Calculated properties

| Formula | Symmetry | Case | Method | Atomic volume [Å^3/atom] | measured |
|---|---|---|---|---|---|
| Ga3AuBa | No. 107 | - | LDA | 21 | - |
| Cu2MgGeSe4 | No. 121 | -3% uniaxial strain along [001] | GGA-PBEsol | 22 | - |
| Ta5Cu | Cmmm | - | r²SCAN | 17 | - |
| Mg7Se2Te5 | No. 160 | - | PET-OMAD-S (machine-learned potential) | 31 | - |
| HfBa2Se4 | No. 139 | - | GGA-PBEsol | 30 | - |
| Pd5Ta | No. 65 | +1.6% biaxial strain in the (010) plane | r²SCAN | 15 | - |
| PbSn3Te4 | No. 221 | - | SG4 | 31 | - |
| Zn3SeC3 | No. 187 | - | GGA-PBEsol | 13 | - |
| NiHf3 | No. 123 | - | OFR2 | 18 | - |
| Li2RaSiS4 | I-42m | - | r2SCAN+D3(BJ) | 22 | - |
| TeCl3 | No. 8 | at 2 GPa | HSE06+D3 | 27 | - |
| 2H-YCuO2 | P63/mmc | -1.6% biaxial strain in the (10-10) plane | PET-OMat-S (machine-learned potential) | 15 | - |
| HfGa3 | Fmmm | - | rMS-RPBEl | 17 | HfGa3 (I4/mmm): volume 17.01 Å³/atom (diffraction) |
| AlSc3GaN5 | R3m | - | GGA-PBEsol | 10 | - |
| YBaSb | No. 129 | - | GGA-PBEsol | 35 | - |
| Mg5S3SeTe | R3m | - | r2SCANh | 25 | - |
| Cu3Pd | No. 166 | - | r²SCAN | 12 | Cu3Pd (P4/mmm): volume 12.50 Å³/atom (diffraction) |
| BeLiN | No. 194 | - | r²SCAN | 8 | BeLiN (P21/c): volume 8.58 Å³/atom (diffraction) |
| Ag3Li3Sb2O8 | No. 146 | - | MACE-MPA-0 (machine-learned potential) | 14 | - |
| In4Se5S | No. 8 | +2.4% uniaxial strain along [010] | HSE06+D3(BJ) | 24 | - |
| Zr4Si3Ge | Pm | - | GGA-PBEsol | 18 | - |
| ZrHf2SSe5 | No. 8 | +2% biaxial strain in the (001) plane | MACE-MPA-0+D3(BJ) (machine-learned potential) | 24 | - |
| WZnSrBaO6 | No. 216 | - | SevenNet-0 (machine-learned potential) | 14 | - |
| InTi2LaC | No. 123 | - | PET-OMat-S (machine-learned potential) | 20 | - |